Benchmark for Zn2InGaO5 (P63/mmc)

Band gap: calculated: PBEsol 1.21 eV; DD-RSH-CAM with spin-orbit coupling 4.48 eV; GW (G₀W₀@r²SCAN) 3.53 eV; HSE06 3.06 eV; PBE 1.16 eV; r2SCAN 1.82 eV; LDA 1.01 eV; GLLB-SC 3.14 eV; PBE+D3(BJ) 1.27 eV; RPBE 1.58 eV; r²SCAN+rVV10 1.79 eV; HSE06@PBE 2.87 eV; DD-r²SCANH with spin-orbit coupling 4.03 eV | measured: 3.23 eV (powder, optical gap); 3.16 eV (powder, diffuse reflectance)
Lattice constant a: calculated: PBEsol 3.306 Å; PBE 3.351 Å | measured: 3.292 Å ((1,2)-type)
Electron mass: calculated: PBEsol 0.187 m_e; PBE+D3(BJ) 0.193 m_e; HSE06 with spin-orbit coupling where it matters, over all directions 0.26 m_e; PBE 0.18 m_e; r2SCAN 0.24 m_e; GLLB-SC 0.264 m_e | measured: 0.2 m_e (Seebeck coefficient against carrier density)